Computed values

| formula | space group | case | functional | theoretical Eg (direct) [eV] | lab value |
|---|---|---|---|---|---|
| gallium aluminum arsenide (GaAl₂As₃) | P3m1 | (112̄0) slab, thickness t = 8.0 Å | PBEsol | 1.346 | - |
| GaPO₄ | I4̄ | - | PBE0@PBE | 7.786 | GaPO4 (P3121): band gap = 7.1 eV |
| magnesium oxide (MgO) | Fm3̄m | (001) slab, thickness t = 8.5 Å | LDA | 3.728 | bulk MgO (Fm-3m): band gap = 7.8 eV |
| rock-salt NaBr | - | (001) slab, thickness t = 9.1 Å | LDA+SOC | 3.779 | bulk NaBr (Fm-3m): band gap = 7.4 eV |